orthorhombic SiH<sub>3</sub>I (space group Pmn2<sub>1</sub>), 4.5 GPa by HSE06+D3 => volume 15 Å³ per atom [expt.: SiH3I (P21/c) at ambient pressure: volume 19.59 Å³/atom (diffraction)]
ZrTi2Mo (space group P4/mmm) by PET-OMat-S (machine-learned potential) => volume 18 Å³ per atom
Rb2MgSiTe4 (space group I-42m) by DFT (PBEsol) => volume 34 Å³ per atom
orthorhombic Cu<sub>2</sub>ZnSiS<sub>2</sub>Te<sub>2</sub> (space group Fmm2) by HSE06 hybrid DFT => volume 22 Å³ per atom
orthorhombic LiRhF<sub>4</sub> (space group Cmmm), +2.4% strain applied along the [010] axis by DFT-LDA => volume 11 Å³ per atom
monoclinic W<sub>2</sub>AlC (space group Cm) by r²SCAN+SOC => volume 13 Å³ per atom
monoclinic Nb<sub>2</sub>Ta (space group C2/m), +1% strain applied along the [100] axis by r²SCAN+SOC => volume 18 Å³ per atom
tetragonal Lu<sub>2</sub>RuAgC (space group P4/mmm) by LAK => volume 19 Å³ per atom